Simulation summary

Al8SiCN4S2 (space group Amm2, #38), uniaxially strained by -1.5% along [100] by r2SCAN -> atomic volume 13.7 Å³/atom
Cr2MnSiSe6 (space group R3, #146), -1% (0001) biaxial strain by HSE06 -> atomic volume 20.3 Å³/atom
BiNa5O5 (space group C2/m, #12) by SevenNet-0 (machine-learned potential) -> atomic volume 14.4 Å³/atom
NpCs2I6 (space group Fm-3m, #225) by r2SCAN -> atomic volume 48.3 Å³/atom
ZnMo (space group I4/mmm, #139), +2% (100) biaxial strain by PET-OMAD-S (machine-learned potential) -> atomic volume 14.9 Å³/atom
V4CuTe8 (space group F-43m) by HSE06 -> atomic volume 25.2 Å³/atom
WBi2O6 (space group C2/m, #12), -2% (100) biaxial strain by PBEsol -> atomic volume 13.5 Å³/atom [expt.: unstrained WBi2O6 (C2/m): volume 14.40 Å³/atom (diffraction)]
PtLiBa (space group P4/nmm, #129) by PBEsol (remark: doubtful) -> atomic volume 23.5 Å³/atom
HfRb2ClBr5 (space group I4mm, #107) by rev-vdW-DF2 -> atomic volume 32.6 Å³/atom
Fe3B (space group Pnma, #62), +1% (010) biaxial strain by PBEsol -> atomic volume 9.3 Å³/atom
Zn2Cd3Te5 (space group Cm, #8), +0.8% (100) biaxial strain by bond-order (force field) -> atomic volume 31.5 Å³/atom
Al6ScMg (space group P4/mmm, #123), +0.5% (001) biaxial strain by r2SCAN -> atomic volume 17.3 Å³/atom
Bi2MgO6 (space group Cmmm, #65) by MACE-MPA-0 (machine-learned potential) -> atomic volume 13.6 Å³/atom
SnCo (space group Pm-3m, #221) by MS2 -> atomic volume 15.2 Å³/atom
Nb8V (space group I4/mmm) by PET-MAD-S 1.6 (machine-learned potential) -> atomic volume 17.7 Å³/atom
monoclinic NbTe2, uniaxially strained by +1.5% along [010] by LDA -> atomic volume 25.4 Å³/atom [expt.: unstrained NbTe2 (C2/m): volume 26.20 Å³/atom (diffraction)]